{"formula": "Mg2ZnAl", "sg": "P63/mmc, no. 194", "xc": "r²SCAN+D4", "remark": "doubtful", "density of states within about 0.2 eV of the Fermi energy [states/eV per atom]": 0.299}
{"formula": "PdPtNi2Ge2", "sg": "P4mm, no. 99", "xc": "vdW-DF2", "density of states within about 0.2 eV of the Fermi energy [states/eV per atom]": 0.207}
{"formula": "CdWN2", "sg": "P63/mmc, no. 194", "xc": "PBEsol", "density of states within about 0.2 eV of the Fermi energy [states/eV per atom]": 0.122, "Hill shear modulus [GPa]": 75.88, "Young's modulus (Voigt–Reuss–Hill average) [GPa]": 203.0, "elastic stiffness constant C11 [GPa]": 475.9, "elastic stiffness constant C12 [GPa]": 170.8, "elastic stiffness constant C13 [GPa]": 95.90}
{"formula": "YSc2Sn4", "sg": "Immm, no. 71", "xc": "OFR2", "density of states within about 0.2 eV of the Fermi energy [states/eV per atom]": 0.495}
{"formula": "RuIr6Ni", "sg": "P4/mmm, no. 123", "xc": "SOGGA", "density of states within about 0.2 eV of the Fermi energy [states/eV per atom]": 1.009}
{"formula": "ScInPo2", "sg": "P-3m1", "xc": "SCAN", "density of states within about 0.2 eV of the Fermi energy [states/eV per atom]": 0.152, "mean magnitude of the group velocity on the Fermi surface [10⁵ m/s]": 5.094}
{"formula": "BaAs3", "sg": "C2/m, no. 12", "case": "-1% uniaxial strain along [001]", "xc": "PBEsol", "density of states within about 0.2 eV of the Fermi energy [states/eV per atom]": 0.110, "elastic strain energy [meV atom⁻¹]": 0.458, "σ (uniaxial, tension positive) [GPa]": -0.539}
{"formula": "rock-salt mercury selenide", "case": "at 4.5 GPa", "xc": "optB88-vdW", "density of states within about 0.2 eV of the Fermi energy [states/eV per atom]": 0.522, "mean magnitude of the group velocity on the Fermi surface [10⁵ m/s]": 6.815}
{"formula": "Co4Ni3Pd", "sg": "P-6m2, no. 187", "xc": "PBEsol+SOC", "density of states within about 0.2 eV of the Fermi energy [states/eV per atom]": 1.038, "maximum spin magnetic moment on a single atom [Bohr magnetons]": 1.701, "largest single-atom μ_orb (magnitude) [Bohr magnetons]": 0.069}
{"formula": "BaCa2Cu2Si2", "sg": "R-3m, no. 166", "xc": "r2SCAN", "density of states within about 0.2 eV of the Fermi energy [states/eV per atom]": 0.539}
{"formula": "ordered TiIn0.8Ga0.2", "sg": "P4/mmm, no. 123", "case": "+1.5% uniaxial strain along [110]", "xc": "r2SCAN", "density of states within about 0.2 eV of the Fermi energy [states/eV per atom]": 0.726, "elastic strain energy [meV atom⁻¹]": 1.458, "σ (uniaxial, tension positive) [GPa]": 1.837}
{"formula": "Ag2InGa4", "sg": "C2/m, no. 12", "xc": "vdW-DF3-opt1", "density of states within about 0.2 eV of the Fermi energy [states/eV per atom]": 0.330}
{"formula": "B2 rhodium aluminide", "sg": "Pm-3m, no. 221", "case": "+1% biaxial strain in the (110) plane", "xc": "TASK", "density of states within about 0.2 eV of the Fermi energy [states/eV per atom]": 0.271, "mean magnitude of the group velocity on the Fermi surface [10⁵ m/s]": 6.026}
{"formula": "A15 Ti3Ir", "sg": "Pm-3n", "xc": "OFR2", "density of states within about 0.2 eV of the Fermi energy [states/eV per atom]": 1.342}
{"formula": "Sn3SSe3Te2", "sg": "P3m1, no. 156", "xc": "r²SCAN+D3(BJ)", "density of states within about 0.2 eV of the Fermi energy [states/eV per atom]": 0.200}
{"formula": "body-centered cubic nickel", "xc": "LDA", "density of states within about 0.2 eV of the Fermi energy [states/eV per atom]": 1.904, "mean magnitude of the group velocity on the Fermi surface [10⁵ m/s]": 2.627, "spin polarisation near the Fermi level [%]": -28.71, "maximum spin magnetic moment on a single atom [Bohr magnetons]": 0.365, "experimental value": "Ni (Fm-3m): ordered moment 0.6 μB (for Ni, reduced to saturation at 0 K)"}
{"formula": "Pd2CuAl", "sg": "Fm-3m, no. 225", "xc": "HSE06", "density of states within about 0.2 eV of the Fermi energy [states/eV per atom]": 0.328, "mean magnitude of the group velocity on the Fermi surface [10⁵ m/s]": 9.527}
{"formula": "alpha-molybdenum diboride", "sg": "P6/mmm, no. 191", "case": "+3% biaxial strain in the (11-20) plane", "xc": "r2SCAN", "density of states within about 0.2 eV of the Fermi energy [states/eV per atom]": 0.517, "mean magnitude of the group velocity on the Fermi surface [10⁵ m/s]": 6.255, "elastic strain energy [meV atom⁻¹]": 29.64, "mean in-plane stress σ_∥ (positive = tensile) [GPa]": 17.34}
{"formula": "Co3Ni3Ge2Si2", "sg": "Cm, no. 8", "xc": "PBEsol", "density of states within about 0.2 eV of the Fermi energy [states/eV per atom]": 0.764}
{"formula": "TiMnIr6", "sg": "P-6m2, no. 187", "xc": "TPSS", "density of states within about 0.2 eV of the Fermi energy [states/eV per atom]": 0.791, "spin polarisation near the Fermi level [%]": 37.19, "maximum spin magnetic moment on a single atom [Bohr magnetons]": 2.288}
{"formula": "K2ZrTaO6", "sg": "Fm-3m, no. 225", "xc": "N12", "density of states within about 0.2 eV of the Fermi energy [states/eV per atom]": 0.537, "Hill shear modulus [GPa]": 96.19, "Young's modulus (Voigt–Reuss–Hill average) [GPa]": 242.2, "elastic stiffness constant C11 [GPa]": 364.0, "elastic stiffness constant C12 [GPa]": 69.51, "elastic stiffness constant C44 [GPa]": 71.85}
{"formula": "Heusler Co2MnGa", "xc": "LDA", "density of states within about 0.2 eV of the Fermi energy [states/eV per atom]": 0.554, "mean magnitude of the group velocity on the Fermi surface [10⁵ m/s]": 1.915, "spin polarisation near the Fermi level [%]": 79.61, "maximum spin magnetic moment on a single atom [Bohr magnetons]": 2.547, "experimental value": "ordered moment 3 μB (L21, for Mn)"}
{"formula": "Sr2RhCdN", "sg": "P4/mmm, no. 123", "case": "on the lattice of Sr2RhZnN", "xc": "PBEsol+SOC", "density of states within about 0.2 eV of the Fermi energy [states/eV per atom]": 0.378}
{"formula": "MnFeRhGe", "sg": "F-43m, no. 216", "case": "-2.4% biaxial strain in the (111) plane, other dimensions held", "xc": "PBEsol", "density of states within about 0.2 eV of the Fermi energy [states/eV per atom]": 0.587, "mean magnitude of the group velocity on the Fermi surface [10⁵ m/s]": 1.840, "spin polarisation near the Fermi level [%]": 91.90, "maximum spin magnetic moment on a single atom [Bohr magnetons]": 2.905, "E_MAE (easy axis > 0) [meV atom⁻¹]": -0.015, "magnetocrystalline anisotropy energy per unit volume (positive values favor an easy axis) [MJ/m³]": -0.204}
{"formula": "TaW4Cr4", "sg": "I4/mmm, no. 139", "xc": "HSE06", "density of states within about 0.2 eV of the Fermi energy [states/eV per atom]": 0.376}
{"formula": "PdAu4Ag3", "sg": "I4/mmm", "case": "+2.4% biaxial strain in the (001) plane", "xc": "v2-sregTM", "density of states within about 0.2 eV of the Fermi energy [states/eV per atom]": 0.287}
{"formula": "Ti3Al4", "sg": "I4/mmm, no. 139", "xc": "LAK", "density of states within about 0.2 eV of the Fermi energy [states/eV per atom]": 0.672}
{"formula": "Cr2TaMoC4", "sg": "Pmm2", "case": "+0.75% uniaxial strain along [010]", "xc": "PBEsol", "density of states within about 0.2 eV of the Fermi energy [states/eV per atom]": 0.473, "elastic strain energy [meV atom⁻¹]": 1.128, "σ (uniaxial, tension positive) [GPa]": 5.364}
{"formula": "VMn2GaO6", "sg": "R3", "xc": "PBEsol", "density of states within about 0.2 eV of the Fermi energy [states/eV per atom]": 0.398, "spin polarisation near the Fermi level [%]": 98.26, "maximum spin magnetic moment on a single atom [Bohr magnetons]": 3.935}
{"formula": "CoNi2Ge", "sg": "P4/mmm, no. 123", "case": "on the lattice of CoNi2Sn", "xc": "v2-sregTM", "density of states within about 0.2 eV of the Fermi energy [states/eV per atom]": 0.530, "mean magnitude of the group velocity on the Fermi surface [10⁵ m/s]": 1.870, "spin polarisation near the Fermi level [%]": -50.58, "maximum spin magnetic moment on a single atom [Bohr magnetons]": 0.989}
{"formula": "RuRhCo4", "sg": "C2/m, no. 12", "xc": "HSE06", "remark": "doubtful: the cells may be in different spin or electronic states, so their differences needn't come from the stated change", "density of states within about 0.2 eV of the Fermi energy [states/eV per atom]": 0.308, "spin polarisation near the Fermi level [%]": -11.59, "maximum spin magnetic moment on a single atom [Bohr magnetons]": 2.235}
{"formula": "Ir7RhNi2", "sg": "P3m1, no. 156", "xc": "LDA", "density of states within about 0.2 eV of the Fermi energy [states/eV per atom]": 1.382}